Computed values

Q: What does TM give for the NiAgIn2(100) surface in Imm2 (8.8 Å thick layer)?
A: The DOS within ~0.2 eV of E_F is 0.458 states/eV per atom.

Task: estimate the PBEsol result for the YPt2Ge(10-10) surface in P63/mmc (15.0 Å thick layer).
Answer: specific surface energy 1.9 J m-2

Task: estimate the r²SCAN result for SrMgPd2Hg in F222.
Answer: calculated bandgap energy 0.0 eV

Task: estimate the PBEsol result for HfFe5 in F-43m.
Answer: magnetization M 1.7 μB per atom

Task: estimate the OFR2 result for In2CrAlO6 in R3.
Answer: hole effective mass m_h* harmonically averaged over directions 3.298 m₀ and largest on-site spin moment 2.794 μB

Q: What does optB88-vdW give for a sheet of Ti2VSe6 in C2/m (2 layers)?
A: The vacuum work function is 5.7 eV.

Task: estimate the EAM (force field) result for AgAl3 in Pmmn.
Answer: average volume per atom 17 A^3/atom

Q: What does PBEsol give for a vanadium-on-Sr substitution in SrWO4 (strontium tungstate) in C2/c (1 of 4 replaced) (remark: doubtful: it relaxed to a cell whose proportions differ from the given one's by over 8%)?
A: The total spin moment m_s of the cell is 3 μB and the largest on-site spin moment is 2.171 μB.

Q: What does HSE12s give for the Mg6Y2Zr(10-10) surface in P6/mmm (7.7 Å thick layer)?
A: The calculated bandgap energy is 0.0 eV.

Q: What does r²SCAN give for Ir substituting for Pt in Ra2ScPtO6 in Fm-3m (1 in 4) (remark: doubtful: the cells may be in different spin or electronic states, so their differences needn't come from the stated change)?
A: The DOS within ~0.4 eV of E_F is 0.395 states/eV per atom.

Experiment gives CsAu (Pm-3m) a volume of 38.60 Å³/atom (293 K, diffraction).
Task: estimate the PET-OMAD-S+D3(BJ) (machine-learned potential) result for CsCl-type cesium auride.
Answer: average volume per atom 32 A^3/atom

Task: estimate the r2SCAN+D3(BJ)-ATM result for a Hf-on-Sc substitution (HfSc) (14-fold site) in Mg4Sc3Ag in P4/mmm (1 of 12 replaced).
Answer: substitution energy 0.6 eV